First-principles data

With DD-r2SCANH, we obtain for hexagonal Ga2S3 [P61] (biaxial ε_∥ = -1%, (0001) plane) a theoretical minimum direct energy gap of 3.508 eV. Experiment gives unstrained Ga2S3 (monoclinic, Cc) a band gap of 3.05 eV (single crystal, 300 K, thermoreflectance). Calculations on KAgSiF6 [P312] (on the lattice of RbAgSiF6) with DFT-PBEsol (remark: without LO-TO splitting) yield a highest phonon wavenumber at q = 0 (without LO–TO splitting) of 678 cm-1. With DFT-PBEsol, we obtain for rhombohedral KLi2P [R-3m] a lowest zone-center optical phonon frequency (negative if imaginary) of 74.42 cm-1. With DFT-HSE06, we obtain for Al4P3As [R-3m] an elastic constant C33 of 187.7 GPa, an elastic constant C44 of 65.54 GPa, a Poisson's ratio from the Hill-averaged bulk and shear moduli of 0.249, a polycrystalline P-wave velocity of 7.459 km/s, a transverse sound velocity v_t of the polycrystalline aggregate of 4.311 km/s and a Θ_D (elastic) of 560.0 K. Calculations on tetragonal KCdP [P4/nmm] with TM yield a CBM effective mass of 0.13 m_e. With DFT-PBEsol, we obtain for KLi2AsBr6 [R-3] a lowest zone-center optical phonon frequency (negative if imaginary) of 56.42 cm-1, a one-third of the trace of the high-frequency dielectric tensor of 3.670, a direction-averaged n(0) of 1.916 and a double refraction (n_e − n_o) of -0.295. Calculations on triclinic Tl2H2TeSe [P-1] with N12 yield a CBM effective mass of 0.20 m_e. With DFT (LDA), we obtain for α-SnO [P4/nmm] (-3% uniaxial strain parallel to [110]) a lowest zone-center optical phonon frequency (negative if imaginary) of 122.0 cm-1. Calculations on orthorhombic Ta5Al [Cmmm] with DFT-HSE06 yield a lowest zone-center optical phonon frequency (negative if imaginary) of 68.74 cm-1. Calculations on rhombohedral RbK2Cu3AsP [R3m] with MACE-MPA-0 (machine-learned potential) yield a Voigt–Reuss–Hill shear modulus of 10.39 GPa, a polycrystalline Young's modulus (Hill) of 26.78 GPa, a highest Γ-point phonon frequency of the simulation cell of 339.3 cm-1, a mixing enthalpy with respect to R-3m RbK2Cu3As2 and R-3m RbK2Cu3P2 of 6.773 meV atom⁻¹, a Poisson's ratio from the Hill-averaged bulk and shear moduli of 0.289 and a polycrystalline P-wave velocity of 3.053 km/s. With MACE-MPA-0 (machine-learned potential), we obtain for monoclinic Na2TlInI4 [P2/m] (remark: without LO-TO splitting) a highest phonon wavenumber at q = 0 (without LO–TO splitting) of 124 cm-1. With MACE-MPA-0 (machine-learned potential), we obtain for tetragonal NbAu [P4/nmm] (remark: without LO-TO splitting) a highest phonon wavenumber at q = 0 (without LO–TO splitting) of 208 cm-1. Calculations on thortveitite-type In2Si2O7 (+1% uniaxial strain parallel to [001]) with optB86b-vdW yield a strain energy of 0.414 meV atom⁻¹ and a σ_uniaxial (tensile > 0) of 1.428 GPa. Calculations on orthorhombic Ti2NbGe6 [C222] with r2SCAN+SOC yield a DOS within ~0.2 eV of E_F of 0.329 states/eV per atom. With DFT (LDA), we obtain for tetragonal ordered Ca0.25Sr0.75S [P4/mmm] (biaxial ε_∥ = -1.5%, (100) plane) a strain energy of 4.359 meV atom⁻¹ and a mean in-plane stress (negative in compression) of -1.909 GPa. With DFT-r2SCAN, we obtain for orthorhombic CsBeBr2Cl [Cmc21] an average Br nearest-neighbor distance of 2.157 angstrom. Calculations on hexagonal HoCo3B2 [P6/mmm] (+1.5% uniaxial strain parallel to [11-20]) with PBEsol+SOC yield a maximum site-projected spin moment of 3.567 Bohr magnetons. In experiments on unstrained HoCo3B2 (phase not stated), the ordered moment is 5.08 μB (for Ho, 4.5 K, neutron diffraction). With HSE03, we obtain for Nb4ZrS9Te [P3m1] a theoretical band gap of 0.00 eV. Calculations on rhombohedral CsAuF6 [R-3m] (biaxial ε_∥ = -1%, (0001) plane) with SCAN+rVV10 yield a volume per atom of 17.1 Å^3/atom. Calculations on monoclinic Ca3YPt4Cd2 [C2] with DFT-r2SCAN yield a DOS within ~0.4 eV of E_F of 0.415 states/eV per atom, a highest Γ-point phonon frequency of the simulation cell of 225.1 cm-1 and a mixing enthalpy with respect to Immm Ca2Pt2Cd and Immm Y2Pt2Cd of -1.560 meV atom⁻¹. Calculations on tetragonal V8Au [I4/mmm] (biaxial ε_∥ = +1%, (001) plane) with DFT-r2SCAN yield an a-axis lattice constant of 9.012 angstrom, a lattice parameter c of 3.055 angstrom, a crystallographic density D_x of 8.092 g/cc, an average distance from each atom to its closest neighbor of 2.541 angstrom, a shortest V–neighbor distance in the first coordination shell of 2.452 angstrom and a longest V–neighbour distance in the first coordination sphere of 3.150 angstrom. Calculations on CuScSe2 [I-42d] with SG4 yield a CBM effective mass of 1.01 m_e. Calculations on Mg3STe2 [P-3m1] (-1% biaxial strain in the (10-10) plane) with DFT-HSE06 yield a volume per atom of 22.8 Å^3/atom. With DFT-HSE06, we obtain for hexagonal Hf4SnC2As [P-6m2] a DOS within ~0.2 eV of E_F of 0.209 states/eV per atom. Calculations on tetragonal Hg3Zn4Se7 [I-4m2] (with the lattice vectors of Hg3Zn4S7) with DFT-PBEsol yield a theoretical minimum direct energy gap of 0.379 eV. Calculations on CsCl-type RuAl (biaxial ε_∥ = +0.5%, (110) plane) with DFT-PBEsol yield an electron-phonon coupling constant λ of 0.363 and a conduction-electron mean free path at 300 K of 8.815 nm. Calculations on trigonal Cd4Hg2STe5 [P3m1] (biaxial ε_∥ = +1%, (0001) plane) with DFT-PBEsol (remark: without LO-TO splitting) yield a highest phonon wavenumber at q = 0 (without LO–TO splitting) of 258 cm-1. Calculations on orthorhombic SrMoO4 [Cmcm] with DFT-PBEsol yield a lowest zone-center optical phonon frequency (negative if imaginary) of 33.83 cm-1, a directionally averaged lattice thermal conductivity κ_L at 300 K of 3.088 W/m·K and a mean phonon thermal conductivity κ_ph at 300 K, excluding phonon-isotope scattering of 3.101 W/m·K. Experimentally, SrMoO4 (tetragonal, I41/a) has a thermal conductivity of 4.2 W/(m K) (single crystal, along c, 300 K). With HSEsol+SOC, we obtain for orthorhombic ordered LaTa0.5Nb1.5Co2 [C222] a theoretical band gap of 0.00 eV. With SOGGA, we obtain for monoclinic PbMg4S3Se2 [C2/m] a volume per atom of 20.0 Å^3/atom. Calculations on tetragonal Zr3MoRh2 [P4/mmm] with PET-OMat-S (machine-learned potential) yield a Voigt–Reuss–Hill shear modulus of 42.23 GPa, a polycrystalline Young's modulus (Hill) of 116.0 GPa, an elastic constant C11 of 208.8 GPa, an elastic constant C12 of 150.0 GPa, an elastic constant C13 of 103.0 GPa and an elastic constant C33 of 250.5 GPa. Calculations on orthorhombic CoGe2 [Cmce] (shear strain of +5.4% between the [001] and [100] directions) with CHGNet 0.3.0 (machine-learned potential) (remark: without LO-TO splitting) yield a highest phonon wavenumber at q = 0 (without LO–TO splitting) of 176 cm-1.